First-principles data

Within r2SCAN+U, a disordered solid solution of LuV0.25Ni0.75O3 (Pnma) is found to have a volume per atom of 10.6 Å³/atom.

BaPtAs2 (Cmcm) was studied in r²SCAN, where its volume per atom equals 23.5 Å³/atom.

Within r2SCAN+rVV10, a disordered solid solution of HfS1.481Se0.519 (P-3m1) is found to have a volume per atom of 23.2 Å³/atom.

orthorhombic GeS (Pnma) was studied in r2SCAN+rVV10, where its volume per atom equals 21.1 Å³/atom. In the lab, GeS (Pnma) shows a volume of 20.54 Å³/atom (diffraction).

Within r2SCAN+U, AgCoPO4 (P-1) is found to have a volume per atom of 11.7 Å³/atom. Experiment gives it a volume of 11.54 Å³/atom (diffraction).

Within r2SCAN+rVV10, AgSeS2O8 (C2/m) is found to have a volume per atom of 13.4 Å³/atom.

Within r²SCAN, Gd4Hf3O12 (P-1) is found to have a volume per atom of 13.6 Å³/atom.

A disordered solid solution of Cd0.125Mg0.875GeAs2 (I-42d) was studied in r2SCAN+rVV10, where its volume per atom equals 24.5 Å³/atom.